{"compound": "Na2O", "space_group": "Fm-3m", "system": "at 15 GPa", "method": "WC", "remark": "doubtful", "hole effective mass (harmonic mean over directions) [mₑ]": 5.569}
{"compound": "trigonal Al3P2N", "space_group": "P3m1, no. 156", "method": "DFT-LDA", "VRH shear modulus G [GPa]": 50.42, "polycrystalline Young's modulus (Hill) [GPa]": 130.7, "C11 [GPa]": 171.0, "C12 [GPa]": 68.69, "C13 [GPa]": 61.68, "C33 [GPa]": 242.4}
{"compound": "Li6BiSb", "space_group": "P4/mmm", "system": "1 + 1 superlattice", "method": "r2SCAN meta-GGA", "CBM effective mass [mₑ]": 0.34}
{"compound": "tetragonal CoPtAgAl3", "space_group": "P4mm, no. 99", "system": "on the lattice of CoPtNiAl3", "method": "GGA-PBEsol", "magnetization M [Bohr magnetons per atom]": 0.08}
{"compound": "rhombohedral NaTlO2", "space_group": "R-3m, no. 166", "method": "PBE0@PBE", "computed bandgap energy [eV]": 2.45}
{"compound": "cubic Be5Pt", "space_group": "F-43m, no. 216", "method": "GGA-PBEsol", "average volume per atom [A^3/atom]": 8.7}
{"compound": "hexagonal SrAuSb", "space_group": "P6_3/mmc, no. 194", "method": "PET-OMAD-S (machine-learned potential)", "VRH shear modulus G [GPa]": 30.80, "polycrystalline Young's modulus (Hill) [GPa]": 77.47, "C11 [GPa]": 130.7, "C12 [GPa]": 55.19, "C13 [GPa]": 24.11, "C33 [GPa]": 60.27}
{"compound": "hexagonal niobium carbide", "space_group": "P-6m2, no. 187", "system": "on the lattice of NbN", "method": "DFT-LDA", "θ_D^el [K]": 611.5, "measured": "unstrained NbC (Fm-3m): Debye temperature 761 K (calorimetric, per gram-atom basis, average or preferred value, low-temperature heat capacity)"}
{"compound": "rocksalt calcium selenide", "space_group": "Fm-3m, no. 225", "system": "-3% biaxial strain in the (001) plane", "method": "TASK", "computed E_g^dir [eV]": 4.072, "measured": "unstrained CaSe (Fm-3m): smallest direct gap 4.9 eV"}
{"compound": "tetragonal Cu2RhPt", "space_group": "I4/mmm, no. 139", "method": "SevenNet-l3i5 (machine-learned potential)", "remark": "doubtful: it relaxed to a cell whose proportions differ from the given one's by over 8%", "average volume per atom [A^3/atom]": 13.5}
{"compound": "CsCl-type YZn", "system": "+3% uniaxial strain along [001]", "method": "GGA-PBEsol", "remark": "without LO-TO splitting", "highest-frequency Γ mode without LO–TO splitting [cm⁻¹]": 146}
{"compound": "gallium phosphide", "system": "at 2 GPa", "method": "GGA-PBEsol", "remark": "doubtful", "Grüneisen constant γ at room temperature": 0.633, "measured": "GaP (F-43m) at ambient pressure: Grüneisen parameter 0.76 (high-temperature value, thermal expansion)"}
{"compound": "hexagonal TiWTaC", "space_group": "P-6m2, no. 187", "method": "r2SCAN meta-GGA", "formation energy from the elements [eV per atom]": -0.30}
{"compound": "YAlN2", "space_group": "P3m1", "system": "-2% biaxial strain in the (0001) plane", "method": "GGA-PBEsol", "strain perpendicular to the (0001) plane [%]": 2.061}
{"compound": "L12 Pt3Sn", "space_group": "Pm-3m", "system": "at 4 GPa", "method": "GGA-PBEsol", "average volume per atom [A^3/atom]": 15.8, "measured": "Pt3Sn (Pm-3m) at ambient pressure: volume 16.00 Å³/atom (diffraction)"}
{"compound": "hcp Re", "space_group": "P63/mmc", "method": "LAK", "average DOS within approximately ±0.2 eV of the Fermi level [states/eV per atom]": 0.765, "average v_F [10⁵ m/s]": 5.659}
{"compound": "aluminum antimonide", "method": "GGA-PBEsol", "VRH shear modulus G [GPa]": 28.74, "polycrystalline Young's modulus (Hill) [GPa]": 73.18, "C11 [GPa]": 80.38, "C12 [GPa]": 40.55, "C44 [GPa]": 36.74, "measured": "shear modulus 32.5 GPa (isotropic average), Young's modulus 79.4 GPa (zincblende, isotropic polycrystal average), C11 87.7 GPa, C12 44.25 GPa (zincblende, 300 K), C44 40.76 GPa (zinc blende, 300 K)"}
{"compound": "hexagonal ZrMoNb2N4", "space_group": "P-6m2, no. 187", "method": "PET-OMAD-S (machine-learned potential)", "bulk modulus [GPa]": 288}
{"compound": "ZrWAlC", "space_group": "P63mc", "method": "GGA-PBE", "computed bandgap energy [eV]": 0.00}
{"compound": "indium phosphide", "system": "+2.4% uniaxial strain along [111], other dimensions held", "method": "GGA-PBEsol", "CBM effective mass [mₑ]": 0.03, "measured": "unstrained InP (zincblende, F-43m): electron mass 0.08 m_e (298 K)"}
{"compound": "1T-LiTiS2", "space_group": "P-3m1", "method": "WC", "average DOS within approximately ±0.2 eV of the Fermi level [states/eV per atom]": 0.494, "average v_F [10⁵ m/s]": 3.848}
{"compound": "lithium fluoride", "method": "TPSS", "computed E_g^dir [eV]": 9.522, "measured": "band gap 13.6 eV (direct)"}
{"compound": "hexagonal MgAuSn", "space_group": "P6_3mc, no. 186", "system": "on the lattice of YAuSn", "method": "GGA-PBEsol", "average DOS within approximately ±0.2 eV of the Fermi level [states/eV per atom]": 0.485, "direction-averaged Drude plasma frequency [eV]": 6.299, "ω_p (basal plane) [eV]": 5.989, "unscreened plasma frequency along c [eV]": 6.877, "(ρλ)_avg over directions [10⁻¹⁶ Ω m²]": 11.18, "bulk resistivity × MFP, basal plane [10⁻¹⁶ Ω m²]": 12.82}
{"compound": "trigonal ordered Ga0.25Al0.75N", "space_group": "P3m1, no. 156", "method": "PW91", "CBM effective mass [mₑ]": 0.28}